monoclinic Co2SbAsS2 in P2_1, no. 4 by GGA-PBEsol => E_f -0.49 eV atom⁻¹
orthorhombic MoTiSi4 in F222, no. 22, (110) surface plane, slab thickness = 6.1 Å by MACE-MPA-0 (machine-learned potential) => surface energy 2.35 J/m^2
monoclinic FeAs4 in C2/c, no. 15 by GGA-PBEsol => E_f -0.15 eV atom⁻¹
alpha-MoO3 in Pnma, no. 62 by HSE06@PBE => calculated Eg^dir 4.263 eV [lab value: MoO3 (orthorhombic alpha-MoO3, Pnma): smallest direct gap = 3.2 eV (nanostructure, diffuse reflectance spectroscopy)]
Zn4Se2STe in Pm by Stillinger-Weber (force field) => S-wave velocity of the polycrystalline material 2.571 km s⁻¹, elastic-constant Debye temperature TD 298.6 K
rhombohedral SnGe7 in R3m, no. 160, bismuth at the tin position (Bi_Sn), 1 out of 4 by GGA-PBEsol (remark: doubtful) => density of states N(E) averaged over approximately EF ± 0.4 eV 0.128 states/eV per atom
trigonal CuFe3Y6 in P-3, no. 147 by GGA-PBE (remark: doubtful: it includes the strain energy of another functional's geometry) => ΔE_mix vs. P63/m Y3Cu2 and P63/m Y3Fe2 45.1 meV atom⁻¹
fluorite-type CoSi2 in Fm-3m, no. 225, (111) surface plane, slab thickness = 6.2 Å by GGA-PBE => workfunction 5.13 eV [lab value: CoSi2 (Fm-3m): work function = 4.62 eV (polycrystal)]
elpasolite AlLiK2F6 by GGA-PBE => G_VRH 22.61 GPa, VRH Young's modulus 58.69 GPa, c11 60.72 GPa, c12 42.29 GPa, c44 40.56 GPa, VRH Poisson's ratio 0.298
Cu2O in Pn-3m, (111) surface, 9.9 Å film by HSE => ionization potential (IP) 5.76 eV [lab value: ionisation energy = 5.78 eV ((111) face, 90 K, 6 eV laser photoemission)]
rhombohedral CuCdSe2 in R3m, no. 160, (11-20) surface plane, slab thickness = 8.0 Å by GGA-PBEsol => surface energy 0.36 J/m^2
trigonal GaInPSb in P3m1, no. 156, (11-20) surface plane, slab thickness = 8.5 Å by r²SCAN (remark: doubtful: it includes the strain energy of another functional's geometry) => surface energy 0.25 J/m^2
GaAlTe2, lead at the gallium position (Pb_Ga) in a sheet, dopant: Pb, 12.5% by PBEsol+D3(BJ) => calculated widest DOS gap near the Fermi level EF 0.663 eV, calculated gap between the highest occupied and lowest unoccupied levels 0.000 eV
trigonal Bi2VMn in P-3m1, no. 164, (11-20) surface plane, slab thickness = 8.4 Å by GGA-PBE => surface energy 0.74 J/m^2
hexagonal LiCl in P6_3mc, no. 186, (10-10) surface plane, slab thickness = 13.6 Å by LDA => ionization potential (IP) 7.68 eV
InTe, thin (110)-oriented layer, approx. thickness 13 Å, Ga instead of the outermost In by LDA => density of states N(E) averaged over approximately EF ± 0.2 eV 0.464 states/eV per atom
rock-salt ScSb, (001) surface plane, slab thickness = 14.7 Å by GGA-PBEsol => workfunction 4.18 eV
tetragonal TaAlO4 in I4_1md, no. 109, (110) surface plane, slab thickness = 6.9 Å by r²SCAN => surface energy 1.36 J/m^2
cubic BiLiMg in F-43m, no. 216, (110) surface plane, slab thickness = 11.6 Å by GGA-PBE (remark: doubtful: the cells may differ in a second way, such as a distortion that only some of them made, so their differences needn't come from the stated change) => density of states N(E) averaged over approximately EF ± 0.2 eV 0.040 states/eV per atom
orthorhombic CdMgF4 in Cmmm, no. 65, (100) surface plane, slab thickness = 13.9 Å by LDA => ionization potential (IP) 8.45 eV
triclinic Ge11Si3 in P1, no. 1, neutral native germanium interstitial (Ge_i), Si-rich environment, 42 atoms per supercell by GGA-PBE (remark: doubtful: it includes the strain energy of another functional's geometry) => E_form 3.91 eV
B2 RhFe in Pm-3m, no. 221, (110) surface plane, slab thickness = 8.5 Å by GGA-PBE => surface energy 1.91 J/m^2
rhombohedral Sc2O3 in R-3c, no. 167, (0001) surface plane, slab thickness = 4.8 Å by r²SCAN => electron affinity χ 1.11 eV
Nb2CSb MAX phase in P6_3/mmc, no. 194, (11-20) surface plane, slab thickness = 5.0 Å by GGA-PBEsol => workfunction 4.08 eV